According to r²SCAN, chromium tantalate (CrTaO₄) in I4₁md has a B0 of 234 GPa. As measured, CrTaO4 (alloy, P42/mnm) has a bulk modulus of 181 GPa.
According to r²SCAN+rVV10, Rb₂PtAl₂S₅ in Imm2 has a ΔHf of -1.25 eV/atom.
According to r²SCAN, RbMn₂CuAs₂ in P4/nmm has a volumetric mass density of 5.26 g/cc, an energy above the convex hull of competing phases of 93 meV per atom and a cohesive energy per atom of 3.23 eV/atom.
At the r²SCAN linear response level, NiAs-type vanadium monotelluride shows a magnon velocity from linear response of 56.6 km s⁻¹.
At the r²SCANh level, BaSrCaP₂ in P2₁/m shows a calculated electronic band gap of 2.22 eV.
According to r²SCAN, Ga₂AlN₃ in Cmc2₁ has a ΔHf of -0.98 eV/atom.
At the r²SCAN+U level, LiMo2O4 in P-1 shows a ΔHf of -2.00 eV/atom.
According to r²SCAN, iridium(IV) sulfide (IrS₂) in Pnnm has a volumetric mass density of 8.52 g/cc, an energy above the convex hull of competing phases of 108 meV per atom, a cohesive energy per atom of 4.76 eV/atom and an electronic density of states at the Fermi level N(EF) of 0.56 per eV per atom. Measurements on IrS2 (Pnma) find a density of 8.43 g/cm³ (298 K) and a cohesive energy of 4.77 eV per atom.
According to PBE, ordered Ge₀.₂₅Si₀.₇₅O₂ in P4̄ has a calculated minimum direct band gap of 5.03 eV.
According to r²SCAN, ScMnBi₂ in Pmma has a ΔHf of -0.36 eV/atom.
At the r²SCAN level, ZnFe₂Cr₃O₈ in R3̄m shows a magnetization M of 0.00 Bohr magnetons per atom.
At the r²SCAN+U level, copper(II) dichromate (CuCr₂O₇) in P2₁ (element: Li) shows a mean binding energy of lithium atoms occupying interstitial voids of 3.86 eV/atom, an average Li intercalation voltage of 3.86 V, a volume expansion upon Li insertion of 5.8 %, a moles of Li atoms taken up per mole of host formula units of 1 and a ΔE vs. competing phases (Li-filled host) of 42 meV per atom.